Simulation summary

DFT (LDA) gives AlB2N3 in I-4m2, #119 (-1% (100) biaxial strain) a calculated VBM–CBM gap of 3.01 eV.
DFT-PBE predicts that W2Al3 in I4/mmm, #139 has a volume per atom of 15.6 Å³ per atom.
DFT (LDA) gives TaMo2 in P-3m1, #164 a formation energy from the elements of -0.13 eV/atom.
DFT-r2SCAN predicts that Au (-2% (001) biaxial strain) has a near-Fermi-level density of states (DOS, window half-width ≈ 0.2 eV) of 0.268 states/eV per atom, an avg. Fermi velocity vF of 14.33 10⁵ m/s, a direction-averaged Drude plasma frequency of 9.211 eV, a ħω_p,ab of 9.206 eV, a ħω_p,c of 9.223 eV and an orientation-averaged ρλ product of 8.427 10⁻¹⁶ Ω m². When unstrained Au (Fm-3m) is measured, the plasma energy is 9.03 eV, the plasma energy is 9 eV and the plasma energy is 8.6 eV (Drude fit to optical data).
DFT-PBEsol gives InP (at p = 6 GPa) a CBM effective mass of 0.07 m₀. In experiments on InP (cubic, F-43m) at ambient pressure, the electron mass is 0.08 m_e.
DFT-r2SCAN gives CsAu in Pm-3m, #221 a mh* (harmonic average over directions) of 0.183 m₀.
DFT-PBEsol predicts that RbN3 in P4/mmm, #123 (+1.5% (100) biaxial strain) (remark: without LO-TO splitting) has a top zone-centre optical mode of 2156 1/cm. Measurements on unstrained RbN3 (I4/mcm) find a highest zone-centre phonon of 2008 cm⁻¹ (infrared).
DFT (LDA) predicts that cristobalite-like GeSe2 in I-42d, #122 (remark: doubtful: it relaxed to a cell whose proportions differ from the given one's by over 8%) has a volume per atom of 25.1 Å³ per atom.
DFT-PBEsol gives ordered Na0.75Li0.25Br in Pm-3m, #221 an aggregate shear-wave velocity VS of 1.993 km s⁻¹ and a Debye temperature from elastic wave velocities of 226.2 K.
DFT-PBE predicts that half-Heusler HfNiSi has a volume per atom of 16.3 Å³ per atom.
DFT-PBE gives MgCu2-type SrAl2 in Fd-3m a near-Fermi-level density of states (DOS, window half-width ≈ 0.2 eV) of 0.492 states/eV per atom.
DFT-PBEsol predicts that tetragonal TiH2 (at p = 3 GPa) has a volumetric strain of -1.927 %.